The Ge_P defect (4-fold site) in InBP2 (R3m) (1 in 14) was studied in vdW-DF (remark: doubtful: it includes the strain energy of another functional's geometry), where its substitution energy E_sub equals 1.6 eV.
ordered In0.6Al0.4As0.2Sb0.8 (Cm) was studied in GGA-PBE, where its a-axis length equals 14.96 Å, its cell parameter along the b axis equals 4.506 Å and its unit-cell edge length c equals 11.04 Å.
cobalt nickel germanide (CoNiGe2) (Pmc2_1) was studied in GGA-PBEsol, where its electronic DOS in a window of about ±0.2 eV centered on the Fermi energy equals 0.343 states/eV per atom.
Si substituting for Ga in zinc-blende GaN (F-43m) (1 in 16) was studied in GGA-PBEsol, where its a-axis length equals 4.496 Å, its doped-site bond distance d_avg, averaged over the 4 nearest neighbours equals 1.785 Å and its ΔV/V (per-atom volumes) equals -0.186 %.
The (11-20) surface of NaSnP (P63mc) (5.8 Å film) was studied in HSE06@PBE, where its theoretical energy band gap equals 1.5 eV. In experiments on bulk NaSnP (P63mc), the band gap is 0.95 eV (powder, diffuse reflectance).
Sr3ZrTiRuO9 (P3m1) was studied in GGA-PBE (remark: doubtful: it includes the strain energy of another functional's geometry), where its mixing enthalpy with respect to P-3m1 Sr3Ti2RuO9 and P-3m1 Sr3Zr2RuO9 equals 1.243 meV atom⁻¹.
the GeSi2N4 (010) surface (P2_1/m) (7.4 Å film) was studied in PBE0@PBE, where its conduction band minimum below the vacuum level equals 4.1 eV.
An ultrathin sheet of NbSTe (R3m) (3 layers) was studied in rSCAN, where its electronic DOS in a window of about ±0.2 eV centered on the Fermi energy equals 1.042 states/eV per atom.
An ultrathin sheet of ordered Al0.5Ga0.5Se0.5S0.5 was studied in GGA-PBE (remark: doubtful), where its conduction band minimum below the vacuum level equals 3.9 eV.
Within LDA, the (100) facet of tungsten titanium oxide (WTiO4) (Pmma) (3.9 Å film) is found to have a workfunction of 4.9 eV.
The (100) facet of hafnium nickel silicide (HfNi2Si2) (I4/mmm) (5.6 Å film) was studied in GGA-PBE, where its γ_surf equals 2.3 J/m^2.
Within MACE-MPA-0+D3(BJ) (machine-learned potential), the In3NPAs (010) surface (Cm) (6.1 Å film) is found to have a γ_surf of 0.8 J/m^2.
the vanadium dioxide (010) surface (Pnma) (3.8 Å film) was studied in GGA-PBEsol, where its γ_surf equals 0.4 J/m^2.
Within rev-vdW-DF2, an ultrathin sheet of SnBiSbTe4 (R3m) (1 layer) is found to have a conduction band minimum below the vacuum level of 4.5 eV.
TiSi (Cmmm) was studied in RPBE, where its electronic DOS in a window of about ±0.4 eV centered on the Fermi energy equals 0.603 states/eV per atom.
An ultrathin sheet of ordered W0.5Mo0.5Te2 (Pm) (2 layers) was studied in GGA-PBE, where its electronic DOS in a window of about ±0.2 eV centered on the Fermi energy equals 0.225 states/eV per atom.
Within HSE, ordered W0.75Mo0.25S2 (Pmm2) is found to have a theoretical widest gap in the density of states around E_F of 1.382 eV and a theoretical energy gap between occupied and unoccupied states of 1.382 eV. Experiment gives W0.75Mo0.25S2 (alloy, P63/mmc) an optical gap of 1.9 eV (1 layer, reflectance contrast at room temperature).
A (10-10) slab of zirconium nitride (about 8 Å thick, with Nb for the outermost Zr) was studied in LDA, where its electronic DOS in a window of about ±0.2 eV centered on the Fermi energy equals 0.429 states/eV per atom.
the ordered Hf0.5Ti0.5N (001) surface (Pmmn) (12.5 Å film) was studied in r2SCAN+SOC, where its theoretical energy band gap equals 0.0 eV.
N substituting for O (next to 1 Hf and 2 Sn) in HfSnO4 (Cmmm) (1 in 16) was studied in GGA-PBEsol, where its a-axis length equals 6.809 Å, its cell parameter along the b axis equals 6.889 Å, its unit-cell edge length c equals 3.199 Å, its doped-site bond distance d_avg, averaged over the 3 nearest neighbours equals 2.128 Å and its ΔV/V (per-atom volumes) equals 1.089 %.
Within rev-vdW-DF2, the Nb_Al (q = 0) defect (site 1 of 5) in intermetallic NbMoAl10 (P312) (36-atom cell) is found to have an electronic DOS in a window of about ±0.4 eV centered on the Fermi energy of 0.327 states/eV per atom.
Within GGA-PBEsol, the (11-20) surface of AlCu (P-6m2) (11.0 Å film) is found to have an electronic DOS in a window of about ±0.2 eV centered on the Fermi energy of 0.284 states/eV per atom.
Within PBE+D3(BJ), the Sb_Mo defect (site 3 of 3) in ordered W0.25Mo0.75S2 (Pmm2) (1 in 6) is found to have an a-axis length of 3.231 Å, a cell parameter along the b axis of 11.94 Å, a unit-cell edge length c of 5.608 Å, a doped-site bond distance d_avg, averaged over the 6 nearest neighbours of 2.530 Å and a ΔV/V (per-atom volumes) of 4.158 %.
The (11-20) surface of w-BN (P63mc) (8.9 Å film) was studied in GGA-PBE, where its theoretical E_g (direct) equals 4.284 eV. Experimentally, BN (hexagonal (h-BN), P63/mmc) has a smallest direct gap of 6.4 eV (film, 300 K, photocurrent spectroscopy).
the intermetallic W2Mo (010) surface (Fmmm) (11.1 Å film) was studied in GGA-PBEsol, where its mean NN distance equals 2.667 Å, its vertical distance between the film's topmost and bottommost nuclei equals 8.744 Å and its smallest interatomic separation equals 2.644 Å.
the ordered Sn0.5Si0.5O2 (100) surface (Pmn2_1) (5.9 Å film) was studied in r²SCAN, where its conduction band minimum below the vacuum level equals 5.8 eV.
The V_Mo (q = 0) defect in NbMoS2Se2 (P-6m2) (24-atom cell) was studied in optB88-vdW, where its electronic DOS in a window of about ±0.4 eV centered on the Fermi energy equals 0.706 states/eV per atom.
A neutral N vacancy (site 2 of 2) in Ti4CN3 (P4/mmm) (32-atom cell) was studied in GGA-PBEsol, where its electronic DOS in a window of about ±0.4 eV centered on the Fermi energy equals 0.386 states/eV per atom.
A (0001) film of Zn (about 7 Å thick, with Ag for the outermost Zn) was studied in GGA-PBE, where its theoretical energy band gap equals 0.0 eV.
Within GGA-PBE, Ca3Hg3AsP2 (P-62m) is found to have a density of 6.650 g/cm^3, a mean NN distance of 2.957 Å, an a-axis length of 7.666 Å, a unit-cell edge length c of 4.214 Å, a mean bond length at the P site for 9-fold coordination of 3.046 Å and a mean bond length at the As site for 9-fold coordination of 2.984 Å.
Within HSE06@PBE, lithium fluoride (Fm-3m) is found to have a theoretical energy band gap of 11.4 eV. Experimentally, it has an optical gap of 12.61 eV (at an unstated temperature).
Within SevenNet-l3i5 (machine-learned potential), intermetallic RuNiAl2 (P4/mmm) is found to have an incompressibility of 173 GPa.